DFT results

At the r2SCAN level, bixbyite scandia shows a K/G of 2.10, a longitudinal wave velocity of 8.80 km s⁻¹, a vt of 4.75 km s⁻¹, an average sound velocity of 5.30 km s⁻¹, a characteristic Debye temperature Θ of 691 K and a κph,min of 2.0 W m⁻¹ K⁻¹. Measurements on Sc2O3 (Ia-3) find a longitudinal speed of sound of 8.803 km/s (polycrystal, 99.8% dense, ultrasonic pulse-echo) and a transverse speed of sound of 4.8 km/s (at room temperature, by ultrasonic pulse-echo, on a polycrystal).
According to r2SCAN, AuPd2Mn3 in P4/mmm has an ωp of 4.06 eV, a √⟨v_F²⟩ of 6.32 ×10⁵ m/s, a product of resistivity and mean free path of 19.9 ×10⁻¹⁶ Ω m², a minimum plasma frequency of 2.00 eV, a largest principal plasma frequency of 4.76 eV and a ρλ product along the best axis of 14.5 ×10⁻¹⁶ Ω m².
At the r2SCAN level, FeVSi in Pnma shows a Bader volume averaged over V sites of 10.4 Å^3, a Bader volume averaged over Fe sites of 12.0 Å^3 and a Bader volume averaged over Si sites of 14.8 Å^3.
At the r2SCAN level, FeSb4 in C2221 shows a Fe-site Vzz of -3.05 ×10²¹ V/m² and an asymmetry parameter η of the Fe EFG tensor of 0.28.
According to r2SCAN+rVV10, In2Cs3Cl9 in R-3c has a K/G of 1.81, a longitudinal wave velocity of 2.89 km s⁻¹, a vt of 1.63 km s⁻¹, an average sound velocity of 1.81 km s⁻¹, a characteristic Debye temperature Θ of 175 K and a κph,min of 0.36 W m⁻¹ K⁻¹.
According to r2SCAN, Au2Zr3 in P4/mmm has a Bader volume averaged over Zr sites of 17.5 Å^3 and a Bader volume averaged over Au sites of 24.9 Å^3.
According to HSE06, Fr2NiVS4 in Fddd has a theoretical bandgap of 1.91 eV.
At the r2SCAN level, Ir2Rh4Fe3 in C2/m shows a shortest Fe–Rh bond length of 2.62 Å and a shortest Fe–Ir bond length of 2.63 Å.